formula  symmetry  case  method  remark  result  observed
Hf4CN3  #65  -  PET-MAD-S 1.6 (machine-learned potential)  -  cell volume per atom 11.9 Å^3/atom  -
BeCdSeTe  #25  -  GGA-PBE  -  directionally averaged hole effective mass (harmonic mean) 0.231 m0  -
hcp Al  P63/mmc  +1.5% shear strain between [1-100] and [11-20]  DFT-LDA  doubtful: the differences between the cells may be largely numerical noise or rounding  density of electronic states g(E) within roughly 0.2 eV on either side of the Fermi level 0.413 states/eV per atom; average vF 15.11 10⁵ m/s  -
NbC2 (niobium dicarbide)  #191  -  GGA-PBEsol  -  cell volume per atom 8.8 Å^3/atom  -
ordered Ge0.5Si0.5O2  #82  -  GGA-PBE  -  formation enthalpy -2.18 eV per atom  -
SnMoS3Se  P3m1  -  PBE+D3(BJ)  -  cell volume per atom 20.0 Å^3/atom  -
face-centered cubic iridium  -  -  SCAN  -  cell volume per atom 13.8 Å^3/atom  volume 14.15 Å³/atom (diffraction)
Cr8NiFe3O16  #1  -  r²SCAN  -  largest atomic spin magnetic moment 3.590 μB  -
Ga2AlN2Sb  P3m1  -  PET-OMat-S (machine-learned potential)  -  lowest zone-centre optic mode frequency (negative when imaginary) 40.26 cm⁻¹  -
NiPtCo6Fe6  #99  -0.5% biaxial strain in the (100) plane  r²SCAN  -  net magnetization 2.15 μ_B/atom  -
PtCo5Fe4  #65  -  SevenNet-0 (machine-learned potential)  doubtful: it relaxed to a cell whose proportions differ from the given one's by over 8%  cell volume per atom 11.9 Å^3/atom  -
CsAsTe2  #127  -  r²SCAN  -  calculated energy band gap 0.00 eV  -
SnPbAu2S5  #156  -  DFT-LDA  -  density of electronic states g(E) within roughly 0.2 eV on either side of the Fermi level 0.487 states/eV per atom  -
hexagonal lanthanum oxysulfide  -  +2.4% biaxial strain in the (10-10) plane  HSE06@PBE  -  calculated minimum vertical band gap 4.594 eV  -
ZrHgH6  #166  -  GGA-PBEsol  -  formation enthalpy 0.05 eV per atom  -
YAlO3 (yttrium orthoaluminate)  #146  -  GGA-PBE  doubtful  directionally averaged hole effective mass (harmonic mean) 2.027 m0  -